formula & symmetry & case & method & remark & result & experiment \\
\hline
zinc-blende CdTe & F-43m & at 2 GPa & PET-MAD-S 1.6+D3(BJ) (machine-learned potential) & - & isotropic average of the lattice thermal conductivity tensor at 300 K 3.588 W/(m·K); isotopically pure lattice thermal conductivity κ_pure at 300 K, averaged over x, y and z 3.646 W/(m·K) & CdTe (sphalerite, F-43m) at ambient pressure: thermal conductivity = 5.85 W/(m K) (300 K) \\
tetragonal Pt2Ti2GeSi & P-4m2, #115 & - & PET-OMAD-S (machine-learned potential) & doubtful & isotropic average of the lattice thermal conductivity tensor at 300 K 23.18 W/(m·K); κ_lat ⊥ c at 300 K 23.54 W/(m·K); c-axis lattice thermal conductivity at 300 K 22.45 W/(m·K); isotopically pure lattice thermal conductivity κ_pure at 300 K, averaged over x, y and z 23.85 W/(m·K) & - \\
rhombohedral perovskite lanthanum aluminium oxide & - & biaxially strained by +1% in the (0001) plane & PET-OMat-S (machine-learned potential) & - & isotropic average of the lattice thermal conductivity tensor at 300 K 6.576 W/(m·K); κ_lat ⊥ c at 300 K 5.975 W/(m·K); c-axis lattice thermal conductivity at 300 K 7.779 W/(m·K); isotopically pure lattice thermal conductivity κ_pure at 300 K, averaged over x, y and z 6.581 W/(m·K) & unstrained LaAlO3 (R-3c): thermal conductivity = 11.5 W/(m K) (295 K, dc heated bar), thermal conductivity = 0.32 W/(cm K) (single crystal, substrate at superconducting YBCO bolometer operating temperature) \\
antifluorite Li2Se & Fm-3m & - & PET-OMat-S (machine-learned potential) & - & isotropic average of the lattice thermal conductivity tensor at 300 K 8.569 W/(m·K); isotopically pure lattice thermal conductivity κ_pure at 300 K, averaged over x, y and z 9.181 W/(m·K) & - \\
cubic beryllium telluride & F-43m, #216 & - & GGA-PBEsol & - & isotropic average of the lattice thermal conductivity tensor at 300 K 86.23 W/(m·K); isotopically pure lattice thermal conductivity κ_pure at 300 K, averaged over x, y and z 178.3 W/(m·K) & - \\
delafossite copper(I) gallium oxide & - & - & PET-OMat-S (machine-learned potential) & - & isotropic average of the lattice thermal conductivity tensor at 300 K 18.34 W/(m·K); κ_lat ⊥ c at 300 K 13.86 W/(m·K); c-axis lattice thermal conductivity at 300 K 27.29 W/(m·K); isotopically pure lattice thermal conductivity κ_pure at 300 K, averaged over x, y and z 18.57 W/(m·K) & - \\
rock-salt CaS & Fm-3m & - & GGA-PBEsol & - & isotropic average of the lattice thermal conductivity tensor at 300 K 27.40 W/(m·K); isotopically pure lattice thermal conductivity κ_pure at 300 K, averaged over x, y and z 29.46 W/(m·K) & - \\
cubic zinc telluride & F-43m, #216 & - & GGA-PBEsol & - & isotropic average of the lattice thermal conductivity tensor at 300 K 22.70 W/(m·K); isotopically pure lattice thermal conductivity κ_pure at 300 K, averaged over x, y and z 24.00 W/(m·K) & thermal conductivity = 0.18 W/(cm K), or 18 W/(m K) (300 K, lattice part) \\
GaScN2 & P3m1 & - & PET-OMat-S (machine-learned potential) & - & isotropic average of the lattice thermal conductivity tensor at 300 K 45.96 W/(m·K); κ_lat ⊥ c at 300 K 54.48 W/(m·K); c-axis lattice thermal conductivity at 300 K 28.90 W/(m·K); isotopically pure lattice thermal conductivity κ_pure at 300 K, averaged over x, y and z 47.60 W/(m·K) & - \\
GaB3As4 & P-43m & - & PET-OMat-S (machine-learned potential) & - & isotropic average of the lattice thermal conductivity tensor at 300 K 60.46 W/(m·K); isotopically pure lattice thermal conductivity κ_pure at 300 K, averaged over x, y and z 63.49 W/(m·K) & - \\
MgAl2O4 spinel & Fd-3m & at 1.5 GPa & PET-OMAD-S (machine-learned potential) & - & isotropic average of the lattice thermal conductivity tensor at 300 K 32.06 W/(m·K); isotopically pure lattice thermal conductivity κ_pure at 300 K, averaged over x, y and z 32.49 W/(m·K) & MgAl2O4 (Fd-3m) at ambient pressure: thermal conductivity = 15 W/(m K) (ceramic) \\
cubic ordered ZnTe0.75S0.25 & P-43m, #215 & - & GGA-PBEsol & - & isotropic average of the lattice thermal conductivity tensor at 300 K 9.480 W/(m·K); isotopically pure lattice thermal conductivity κ_pure at 300 K, averaged over x, y and z 9.800 W/(m·K) & - \\
rhombohedral Al4C3 & R-3m & - & PET-OMAD-S (machine-learned potential) & - & isotropic average of the lattice thermal conductivity tensor at 300 K 22.03 W/(m·K); κ_lat ⊥ c at 300 K 23.64 W/(m·K); c-axis lattice thermal conductivity at 300 K 18.80 W/(m·K); isotopically pure lattice thermal conductivity κ_pure at 300 K, averaged over x, y and z 22.07 W/(m·K) & - \\
trigonal TiSiC2 & P3m1, #156 & +1% uniaxial deformation along [0001] & PET-OMAD-S (machine-learned potential) & - & isotropic average of the lattice thermal conductivity tensor at 300 K 84.76 W/(m·K); κ_lat ⊥ c at 300 K 101.9 W/(m·K); c-axis lattice thermal conductivity at 300 K 50.56 W/(m·K); isotopically pure lattice thermal conductivity κ_pure at 300 K, averaged over x, y and z 92.24 W/(m·K) & - \\
Be2SeS & P-4m2 & 2 + 2 superlattice & PET-OMAD-S (machine-learned potential) & - & isotropic average of the lattice thermal conductivity tensor at 300 K 67.78 W/(m·K); κ_lat ⊥ c at 300 K 78.77 W/(m·K); c-axis lattice thermal conductivity at 300 K 45.81 W/(m·K); isotopically pure lattice thermal conductivity κ_pure at 300 K, averaged over x, y and z 94.22 W/(m·K) & - \\
calcite LuBO3 & R-3c & - & PET-MAD-S 1.6 (machine-learned potential) & - & isotropic average of the lattice thermal conductivity tensor at 300 K 7.163 W/(m·K); κ_lat ⊥ c at 300 K 7.134 W/(m·K); c-axis lattice thermal conductivity at 300 K 7.222 W/(m·K); isotopically pure lattice thermal conductivity κ_pure at 300 K, averaged over x, y and z 7.238 W/(m·K) & - \\
2H-aluminium nitride & - & biaxially strained by -1.2% in the (0001) plane & PET-OMAD-S (machine-learned potential) & - & isotropic average of the lattice thermal conductivity tensor at 300 K 314.4 W/(m·K); κ_lat ⊥ c at 300 K 327.4 W/(m·K); c-axis lattice thermal conductivity at 300 K 288.5 W/(m·K); isotopically pure lattice thermal conductivity κ_pure at 300 K, averaged over x, y and z 314.9 W/(m·K) & unstrained AlN (2H, P63mc): thermal conductivity = 2.85 W/(cm K), or 285 W/(m K) \\
trigonal calcium zinc arsenide (CaZn2As2) & P-3m1, #164 & external pressure of 4 GPa & PET-OMAD-S+D3(BJ) (machine-learned potential) & - & isotropic average of the lattice thermal conductivity tensor at 300 K 6.849 W/(m·K); κ_lat ⊥ c at 300 K 7.594 W/(m·K); c-axis lattice thermal conductivity at 300 K 5.358 W/(m·K); isotopically pure lattice thermal conductivity κ_pure at 300 K, averaged over x, y and z 6.940 W/(m·K) & - \\
wurtzite zinc monoxide & - & biaxially strained by +3.6% in the (0001) plane & PET-MAD-S 1.6 (machine-learned potential) & - & isotropic average of the lattice thermal conductivity tensor at 300 K 43.56 W/(m·K); κ_lat ⊥ c at 300 K 42.52 W/(m·K); c-axis lattice thermal conductivity at 300 K 45.62 W/(m·K); isotopically pure lattice thermal conductivity κ_pure at 300 K, averaged over x, y and z 47.26 W/(m·K) & unstrained ZnO (P63mc): thermal conductivity = 54 W/(m K) (single crystal, along c, 300 K); unstrained ZnO (wurtzite, P63mc): thermal conductivity = 0.54 W/(cm K) (approximate value), thermal conductivity = 60 W/(m K) (in the basal plane) \\
antifluorite dilithium oxide & - & external pressure of 8 GPa & PET-OMAD-S (machine-learned potential) & - & isotropic average of the lattice thermal conductivity tensor at 300 K 32.87 W/(m·K); isotopically pure lattice thermal conductivity κ_pure at 300 K, averaged over x, y and z 34.45 W/(m·K) & - \\
GeC & R-3m & +3% uniaxial strain along [1-100] & PET-MAD-S 1.6 (machine-learned potential) & - & isotropic average of the lattice thermal conductivity tensor at 300 K 89.26 W/(m·K); κ_lat ⊥ c at 300 K 102.9 W/(m·K); c-axis lattice thermal conductivity at 300 K 62.00 W/(m·K); isotopically pure lattice thermal conductivity κ_pure at 300 K, averaged over x, y and z 144.3 W/(m·K) & - \\
InAlN2 & R3m & -1.6% biaxial strain in the (0001) plane & PET-OMAD-S (machine-learned potential) & - & isotropic average of the lattice thermal conductivity tensor at 300 K 86.32 W/(m·K); κ_lat ⊥ c at 300 K 96.69 W/(m·K); c-axis lattice thermal conductivity at 300 K 65.58 W/(m·K); isotopically pure lattice thermal conductivity κ_pure at 300 K, averaged over x, y and z 87.14 W/(m·K) & - \\
zinc-blende GaN & F-43m & - & GGA-PBEsol & - & isotropic average of the lattice thermal conductivity tensor at 300 K 201.8 W/(m·K); isotopically pure lattice thermal conductivity κ_pure at 300 K, averaged over x, y and z 282.0 W/(m·K) & GaN (P63mc): thermal conductivity = 2.2 W/(cm K) (n-type) \\
wurtzite GaAs & P63mc & - & PET-OMat-S+D3(BJ) (machine-learned potential) & - & isotropic average of the lattice thermal conductivity tensor at 300 K 32.12 W/(m·K); κ_lat ⊥ c at 300 K 32.39 W/(m·K); c-axis lattice thermal conductivity at 300 K 31.57 W/(m·K); isotopically pure lattice thermal conductivity κ_pure at 300 K, averaged over x, y and z 32.65 W/(m·K) & GaAs (F-43m): thermal conductivity = 0.46 W/(cm K) (high resistivity), thermal conductivity = 46 W/(m K) (typical value); GaAs (phase not stated): thermal conductivity = 45 W/(m K) (undoped, lattice thermal conductivity) \\
cubic Al3BAs4 & P-43m, #215 & - & GGA-PBEsol & - & isotropic average of the lattice thermal conductivity tensor at 300 K 61.71 W/(m·K); isotopically pure lattice thermal conductivity κ_pure at 300 K, averaged over x, y and z 61.88 W/(m·K) & - \\
tetragonal Al3P2Sb & I-4m2, #119 & - & GGA-PBEsol & doubtful & isotropic average of the lattice thermal conductivity tensor at 300 K 24.82 W/(m·K); κ_lat ⊥ c at 300 K 30.35 W/(m·K); c-axis lattice thermal conductivity at 300 K 13.77 W/(m·K); isotopically pure lattice thermal conductivity κ_pure at 300 K, averaged over x, y and z 25.12 W/(m·K) & - \\
rutile-type zinc(II) fluoride & - & biaxially strained by +2% in the (001) plane & PET-OMAD-S (machine-learned potential) & - & isotropic average of the lattice thermal conductivity tensor at 300 K 6.373 W/(m·K); κ_lat ⊥ c at 300 K 5.426 W/(m·K); c-axis lattice thermal conductivity at 300 K 8.268 W/(m·K); isotopically pure lattice thermal conductivity κ_pure at 300 K, averaged over x, y and z 6.432 W/(m·K) & - \\
cubic BaF2 & Fm-3m & at 7.5 GPa & PET-OMAD-S (machine-learned potential) & - & isotropic average of the lattice thermal conductivity tensor at 300 K 17.21 W/(m·K); isotopically pure lattice thermal conductivity κ_pure at 300 K, averaged over x, y and z 17.32 W/(m·K) & BaF2 (Fm-3m) at ambient pressure: thermal conductivity = 0.109 W/(cm K) (single crystal, 305 K) \\
tetragonal barium beryllium nitride (BaBe2N2) & I4/mcm, #140 & - & PET-OMAD-S (machine-learned potential) & - & isotropic average of the lattice thermal conductivity tensor at 300 K 9.162 W/(m·K); κ_lat ⊥ c at 300 K 12.08 W/(m·K); c-axis lattice thermal conductivity at 300 K 3.326 W/(m·K); isotopically pure lattice thermal conductivity κ_pure at 300 K, averaged over x, y and z 9.201 W/(m·K) & - \\
zinc-blende ZnSe & F-43m, #216 & -0.8% uniaxial deformation along [001] & GGA-PBEsol & - & isotropic average of the lattice thermal conductivity tensor at 300 K 20.32 W/(m·K); κ_lat ⊥ c at 300 K 20.34 W/(m·K); c-axis lattice thermal conductivity at 300 K 20.30 W/(m·K); isotopically pure lattice thermal conductivity κ_pure at 300 K, averaged over x, y and z 21.40 W/(m·K) & unstrained ZnSe (F-43m): thermal conductivity = 18 W/(m K) (300 K, CVD material), thermal conductivity = 18 W/(m K) (polycrystal, CVD) \\
loellingite iron diarsenide & - & +1.5% uniaxial deformation along [100] & PET-MAD-S 1.6 (machine-learned potential) & - & isotropic average of the lattice thermal conductivity tensor at 300 K 34.37 W/(m·K); isotopically pure lattice thermal conductivity κ_pure at 300 K, averaged over x, y and z 34.64 W/(m·K) & - \\
tetragonal BAl2P3 & I-4m2, #119 & - & PET-MAD-S 1.6 (machine-learned potential) & - & isotropic average of the lattice thermal conductivity tensor at 300 K 59.93 W/(m·K); κ_lat ⊥ c at 300 K 65.77 W/(m·K); isotopically pure lattice thermal conductivity κ_pure at 300 K, averaged over x, y and z 60.54 W/(m·K) & - \\